First-principles data

- PtIn2 (space group I4/mcm), (100) surface: DFT (PBE) work function 3.9 eV
- Cs2NiF6 (space group Fm-3m): r2SCAN meta-GGA volume 20 Å³ per atom
- BiTaBr6 (space group P-6m2), (11-21) surface: optB86b-vdW surface energy 0.0 J/m²
- PbOF (space group C2/c), (100) surface: optB86b-vdW surface energy 0.4 J/m²
- Pr3ZnPO4 (space group R-3m): r2SCAN meta-GGA (remark: 4f moments left out) net magnetic moment 0.0 μB per atom
- Li₃SrAlO₄ (space group P1): HSE06 hybrid DFT computed least direct gap 5.85 eV
- threefold vacancy beside Ti and Sc in HfO2 at Δμ(O) = −3 eV: r2SCAN (Freysoldt) depth of the first electron 1.61 eV, relaxation energy of the first electron 0.996 eV, binding energy 1.36 eV
- MgZn₂(CO₃)₃ (space group C2/c): r2SCAN+rVV10 net magnetic moment 0.0 μB per atom
- Tl₂InGaF₆ (space group Fm3̄m): HSE06 hybrid DFT computed least direct gap 2.93 eV
- MgCoGa₂ (space group Pnma), (010) face, no spin: r2SCAN meta-GGA surface energy 1.3 J/m²
- yttrium oxybromide (space group P4/nmm): an estimate of Ce³⁺'s light (PBEsol ΔSCF and a learned potential's force constants, scaled to measurement) estimated energy of Ce³⁺'s 5d-4f emission 3.12 eV
- Hf₂Ti₅Al₁₃ (space group Pmmm): r2SCAN meta-GGA volume 16 Å³ per atom